ZnWN2 (P63/mmc) by PET-OMat-S (machine-learned potential) -> arithmetic mean of the Voigt and Reuss shear moduli 70.42 GPa, Hill Young's modulus E_H 194.8 GPa, elastic constant C11 506.8 GPa, elastic constant C12 230.7 GPa, elastic constant C13 136.0 GPa, elastic constant C33 494.0 GPa
half-Heusler ZrRhSb by HSE06 -> cell length a 6.263 Å, crystal density 8.540 g/cm³, average nearest-neighbour interatomic distance 2.712 Å, mean Sb–neighbor distance (4 nearest neighbors) 2.712 Å [expt.: a = 6.261 Å]
Cs2PtF4Cl2 (I4/mmm, #139), (100) face, 7.0 Å thick film by HSE12 -> ionisation energy 8.20 eV
Pt2SnBi (P-6m2), (11-20) surface, 8.5 Å film by HSE06 (remark: doubtful: it includes the strain energy of another functional's geometry) -> surface energy σ 0.88 J/m^2
BaPtSn3 (I4mm), neutral Pt-on-Sn antisite (9-fold site), 25-atom cell, from the pure elements by HSE06 (remark: doubtful: it includes the strain energy of another functional's geometry) -> formation enthalpy -0.17 eV
HfTaTeSSe2 (C2/m) by rev-vdW-DF2 -> E_f -1.00 eV atom⁻¹
xifengite (Fe5Si3), Ir at the Fe position (8-fold site), 1 of 20 replaced by HISS -> DOS within ~0.4 eV of E_F 0.201 states/eV per atom, spin polarisation of the electronic states near the Fermi level -12.03 %, total magnetization of the cell 40.62 μ_B, maximum site-projected spin moment 2.692 μ_B
NaTl2AlF6 (Fm-3m, #225), (110) face, 11.7 Å thick film by r²SCAN+rVV10 -> E_vac − E_CBM 2.53 eV
MgSc4Ag (P4/mmm, #123) by PET-OMat-S (machine-learned potential) -> softest optical mode frequency at q = 0 (negative if unstable) 86.88 cm^-1
Cd3HgZn4S8 (Pm, #6) by r²SCAN+SOC -> computed largest E_g near the Fermi energy 1.437 eV, computed gap between the highest occupied and lowest unoccupied levels 1.437 eV
BiAsS3 (Pnma) by PBEsol -> Θ_D (elastic) 183.2 K
SrAg6F8 (R-3, #148), S at the F position (7-fold site), 1 of 16 replaced by PBEsol -> total magnetization of the cell 0.986 μ_B, maximum site-projected spin moment 0.141 μ_B
Ba3Pt7Ga2 (C2/m, #12), (100) face, 9.2 Å thick film by r2SCAN -> electron work function 3.33 eV
Ga4NP3 (P3m1, #156), (11-20) face, 3.7 Å thick film by PBEsol -> computed band-gap energy 2.29 eV
HfNiAl (P-62m, #189) by PET-OMat-S (machine-learned potential) -> E_f -0.64 eV atom⁻¹
In2GeSTe2 (P3m1, #156), neutral antisite Te on the S sublattice, pure-element reservoirs, 24-atom supercell by r²SCAN+SOC -> formation enthalpy 0.34 eV